DFT results

Compound & Space group & System & Functional & Result & measured \\
\hline
wurtzite zinc monosulfide & P6$_{3}$mc & (11-20) in-plane biaxial strain of -1% & PBEsol & Poisson's ratio (Hill average) 0.323; longitudinal speed of sound in a polycrystal 5.484 km/s; transverse speed of sound in a polycrystal 2.805 km/s; elastic Debye temperature 350.9 K & unstrained ZnS (P63mc): Poisson's ratio 0.31 (single crystal); unstrained ZnS (phase not stated): Debye temperature 336 K; unstrained ZnS (sphalerite, F-43m): longitudinal speed of sound 5.36 km/s, transverse speed of sound 2.56 km/s \\
Ga$_{2}$La & P6/mmm & - & PBEsol & lattice constant a 4.273 Å; lattice constant c 4.379 Å; density 6.675 g/cm³; mean distance to the nearest neighbour 2.744 Å & a = 4.329 Å (hexagonal) \\